the Hubbard-I limit (on PBEsol, with multiplets scaled to measurement) predicts that NdP<sub>3</sub>SeTh in P2<sub>1</sub>/m has a f-ion valence in the Hubbard-I approximation of 3 and a Hubbard-I charge-transfer energy Δ<sub>CT</sub> (filled bands → f shell) of 2.9 eV.